Simulation summary

hybrid DFT (HSE06) gives AgB3O5 [Pna21] a ΔE_f of -2.1 eV/atom. DFT (r2SCAN) gives Heusler ScPt2In a ΔE_f of -1.0 eV/atom. DD-RSH-CAM with spin-orbit coupling predicts that Fr2 Ge1 O3 [C2/m] has a calculated bandgap energy of 6.5 eV. DFT (r2SCAN) gives double perovskite barium indium niobate a crystal density of 6.70 g/cm3, a decomposition energy ΔE_d (compound minus competing phases) of -61 meV per atom and an atomisation energy per atom of 5.90 eV/atom. DFT (r2SCAN) predicts that BaSeO3 (barium selenite) [R3m] has a ΔE_f of -2.0 eV/atom. Measurements on BaSeO3 (P21/m) find a formation enthalpy of -1041 kJ/mol. DFT (r2SCAN) gives Ir1 La4 O7 [C2/m] a G of 53 GPa and an E-modulus of 139 GPa. r²SCAN+rVV10 predicts that Al1 Br1 I1 In1 Te2 [P3m1] has a calculated E_P at the smallest direct gap of 1.39 eV. DFT (PBEsol) gives Li2 S9 Zr7 [P3m1] a ΔE_f of -1.7 eV/atom. r²SCAN+rVV10 predicts that the (103) surface of CsZnInAs2 [I-4m2] has a surface energy σ of 0.5 J m-2. the bands' velocities (r²SCAN, with PBEsol's spin-orbit correction) predicts that Hf1 Si2 Te2 Ti1 [P4mm] (spin-orbit: if heavy) has an unscreened free-carrier plasma energy (r2SCAN meta-GGA, any SOC correction included) of 3.07 eV. DFT (r2SCAN) predicts that As1 Co1 K1 [P4/nmm] has a maximum local magnetic moment of 0.94 μ_B, a spontaneous magnetization of 0.00 T, a magnitude of the spin polarization at the Fermi level of 0.00 % and an energy change from FM to the most stable non-FM ordering of -20 meV per magnetic atom. DFT (r2SCAN) gives K1 O6 Sb2 Ta1 [Pc] a calculated E_g^dir of 3.33 eV. rev-vdW-DF2 gives Hf1 O1 Se1 [P213] a crystal density of 9.30 g/cm3 and a decomposition energy ΔE_d (compound minus competing phases) of 40 meV per atom. DFT (r2SCAN) predicts that B2 Hf1 Mg1 O6 [R-3] has a B_0 of 152 GPa. Boltzmann equation in PET-MAD, on a structure that the potential relaxed and DFT didn't gives Al2 Ga1 Na1 P4 Zn1 [R3m] (temperature: 300) a MLIP-BTE ⟨κ_lat⟩ at 300 K of 6.49 W m-1 K-1, a κ_ph at 300 K along the most thermally conductive direction, from the BTE using a machine learning potential (MLP) of 9.19 W m-1 K-1, a min. principal κ_L (300 K, BTE, MLIP) of 1.09 W m-1 K-1, a MLIP-based Boltzmann-transport lattice thermal conductivity anisotropy (highest/lowest direction) at 300 K of 8.43, a directionally averaged lattice thermal conductivity κ_L of the isotopically pure crystal at 300 K from the phonon BTE with an ML potential of 6.57 W m-1 K-1 and an average phonon linewidth as a percentage of frequency at 300 K from a BTE calculation with a machine learning potential (MLP) of 1.56 %. r²SCAN, for the best-conducting or the mean polarisation gives Hf2 Mg1 N3 [Cmmm] an energy ħω_pl of the lowest plasma resonance (highest-conductivity or mean polarisation) of 2.30 eV. DFT (r2SCAN) predicts that As1 Ge2 O6 [P42/mnm] has a transparency bandwidth above the lowest plasmon energy of 1.22 eV, a bandwidth of hyperbolic dispersion of 0.56 eV, a chroma of 17, a CIE 1976 lightness (L*) of 39, a CIELAB a* of 1 and a b* color value (+ yellow, − blue) of -17. DFT (r2SCAN) predicts that full-Heusler Ru2TiSi has a net magnetization of 0.0 Bohr magnetons per atom. DFT (r2SCAN) predicts that ordered W0.5Mo0.5O3 [P-1] has a G of 41 GPa and an E-modulus of 91 GPa. hybrid DFT (HSE06) gives Ba1 La4 O13 Si3 [P-6] a calculated E_g^dir of 6.26 eV. r²SCANh predicts that BaTiOF4 [C2/c] has a net magnetization of 0.0 Bohr magnetons per atom. DFT (r2SCAN) predicts that Br2 C1 La4 O1 [P-3m1] has a ΔE_f of -1.7 eV/atom. DFT (r2SCAN) predicts that Cu1 Mg1 Sn1 [F-43m] has an atomic volume of 20 Å^3/atom. As measured, it has a volume of 20.09 Å³/atom (diffraction). r²SCAN+rVV10 gives HgSe3 [C2] a B_0 of 24 GPa.